Calculated properties

MnAuF6 (I4/mmm); r2SCAN+U; site magnetic moment (max.) 3.15 μB; magnetisation μ0M 0.00 T; energy of the lowest non-ferromagnetic order relative to the ferromagnetic state -19 meV per magnetic atom
La9Mg5Al2 (P4/mmm); r²SCAN; site magnetic moment (max.) 0.50 μB; magnetisation μ0M 0.00 T; absolute spin polarisation at the Fermi level 0.0 %; energy of the lowest non-ferromagnetic order relative to the ferromagnetic state -18.5 meV per magnetic atom
RbAgPO4 (P2/c); r²SCAN; site magnetic moment (max.) 0.38 μB; magnetisation μ0M 0.00 T; energy of the lowest non-ferromagnetic order relative to the ferromagnetic state -59.2 meV per magnetic atom
FeGe2TaO8 (Pm); r2SCAN+U; site magnetic moment (max.) 3.93 μB; magnetisation μ0M 0.00 T; energy of the lowest non-ferromagnetic order relative to the ferromagnetic state -12.4 meV per magnetic atom
CsLiFe2S4 (Cm); r²SCAN; site magnetic moment (max.) 3.43 μB; magnetisation μ0M 0.00 T; energy of the lowest non-ferromagnetic order relative to the ferromagnetic state -464 meV per magnetic atom
KMgCrF6 (R-3m); r2SCAN+U; site magnetic moment (max.) 2.38 μB; magnetisation μ0M 0.00 T; energy of the lowest non-ferromagnetic order relative to the ferromagnetic state -18.7 meV per magnetic atom
NaO3 (Imm2); r²SCAN; site magnetic moment (max.) 0.30 μB; magnetisation μ0M 0.00 T; energy of the lowest non-ferromagnetic order relative to the ferromagnetic state -5 meV per magnetic atom
RbNiSnO4 (C2/m); r²SCAN; site magnetic moment (max.) 1.61 μB; magnetisation μ0M 0.00 T; energy of the lowest non-ferromagnetic order relative to the ferromagnetic state -6 meV per magnetic atom
CrSbF8 (C2/m); r2SCAN+U; site magnetic moment (max.) 2.39 μB; magnetisation μ0M 0.00 T; energy of the lowest non-ferromagnetic order relative to the ferromagnetic state -14 meV per magnetic atom
Fe2WO6 (P4_2/mnm); r²SCAN; site magnetic moment (max.) 3.84 μB; magnetisation μ0M 0.00 T; energy of the lowest non-ferromagnetic order relative to the ferromagnetic state -158 meV per magnetic atom
NpOs2Al (Fm-3m); r²SCAN; site magnetic moment (max.) 2.89 μB; magnetisation μ0M 0.48 T; absolute spin polarisation at the Fermi level 30 %; energy of the lowest non-ferromagnetic order relative to the ferromagnetic state 220 meV per magnetic atom
orthorhombic LaTiO3 (Pnma); r2SCAN+U; site magnetic moment (max.) 0.65 μB; magnetisation μ0M 0.00 T; energy of the lowest non-ferromagnetic order relative to the ferromagnetic state -7 meV per magnetic atom [experiment: ordered moment = 0.46 μB (orthorhombically distorted perovskite, for Ti, neutron scattering); LaTiO3 (phase not stated): saturation moment per atom = 0.0014 μB (4.2 K, weak ferromagnet)]
ScMnNi2 (Fm-3m); r²SCAN; site magnetic moment (max.) 3.91 μB; magnetisation μ0M 1.05 T; absolute spin polarisation at the Fermi level 38 %
LiCr(BF4)F2 (P-1); r2SCAN+U; site magnetic moment (max.) 2.85 μB; magnetisation μ0M 0.00 T; energy of the lowest non-ferromagnetic order relative to the ferromagnetic state -500 meV per magnetic atom
La2CuCoO6 (R-3); r²SCAN; site magnetic moment (max.) 0.82 μB; magnetisation μ0M 0.20 T; energy of the lowest non-ferromagnetic order relative to the ferromagnetic state 48 meV per magnetic atom
RbHgNiF6 (F-43m); r2SCAN+U; site magnetic moment (max.) 1.32 μB; magnetisation μ0M 0.08 T; absolute spin polarisation at the Fermi level 100 %; energy of the lowest non-ferromagnetic order relative to the ferromagnetic state 62 meV per magnetic atom
GdZnSn2 (P4/nmm); r²SCAN; site magnetic moment (max.) 7.16 μB; magnetisation μ0M 0.00 T; absolute spin polarisation at the Fermi level 0.0 %; energy of the lowest non-ferromagnetic order relative to the ferromagnetic state -10 meV per magnetic atom
ScTiGe (I4/mmm); r²SCAN; site magnetic moment (max.) 0.91 μB; magnetisation μ0M 0.34 T; absolute spin polarisation at the Fermi level 42 %; energy of the lowest non-ferromagnetic order relative to the ferromagnetic state 34 meV per magnetic atom
layered Li2MnO3 (C2/m); r2SCAN+U (remark: the magnetic order is undecided); site magnetic moment (max.) 2.61 μB; magnetisation μ0M 0.00 T; energy of the lowest non-ferromagnetic order relative to the ferromagnetic state 0.0 meV per magnetic atom [experiment: ordered moment = 2.29 μB (monoclinic layered honeycomb, single crystal, for Mn, 10 K, single-crystal neutron diffraction)]
Mn2CrTcO6 (P1); r2SCAN+U (remark: the magnetic order is undecided); site magnetic moment (max.) 4.03 μB; magnetisation μ0M 0.99 T; energy of the lowest non-ferromagnetic order relative to the ferromagnetic state -70.3 meV per magnetic atom
Cs3Co2Fe3O10 (I-42d); r2SCAN+U; site magnetic moment (max.) 3.57 μB; magnetisation μ0M 0.00 T; energy of the lowest non-ferromagnetic order relative to the ferromagnetic state -559 meV per magnetic atom
Fe2Ga3S7 (P1); r2SCAN+rVV10; site magnetic moment (max.) 3.50 μB; magnetisation μ0M 0.00 T; energy of the lowest non-ferromagnetic order relative to the ferromagnetic state -90 meV per magnetic atom
HfMnSb2 (P-3m1); r²SCAN; site magnetic moment (max.) 4.07 μB; magnetisation μ0M 0.53 T; absolute spin polarisation at the Fermi level 10 %; energy of the lowest non-ferromagnetic order relative to the ferromagnetic state 18 meV per magnetic atom
MnPO4 (Cmcm); r²SCAN; site magnetic moment (max.) 3.24 μB; magnetisation μ0M 0.72 T; absolute spin polarisation at the Fermi level 100 %; energy of the lowest non-ferromagnetic order relative to the ferromagnetic state 5 meV per magnetic atom